Calculated properties

Compound	Space group	System	Functional	Theoretical E_g^dir [eV]	observed
orthorhombic In4GaAs5	Imm2	-1% uniaxial strain along [100]	HSE06	0.479	In0.8Ga0.2As (alloy, zinc blende, F-43m): band gap = 0.51 eV (film, 300 K, photoluminescence)